DFT results

Compound & Space group & System & experimental value & Method & V/N [Å^3/atom] \\
\hline
Si3C2Ge & P3m1 & - & - & MACE-MPA-0 (machine-learned potential) & 13.4 \\
MoSeS & C2/m, monoclinic & -1% (100) biaxial strain & - & PBE+D3(BJ) & 18.3 \\
ordered ZnS₀.₅Se₀.₅ & P3m1, trigonal & +1% (0001) biaxial strain & - & MACE-MPA-0 (machine-learned potential) & 22.3 \\
α-MoTe₂ & - & -2% uniaxial deformation along [11-20] & unstrained MoTe2 (P63/mmc): volume 24.96 Å³/atom (diffraction) & vdW-DF-cx & 25.2 \\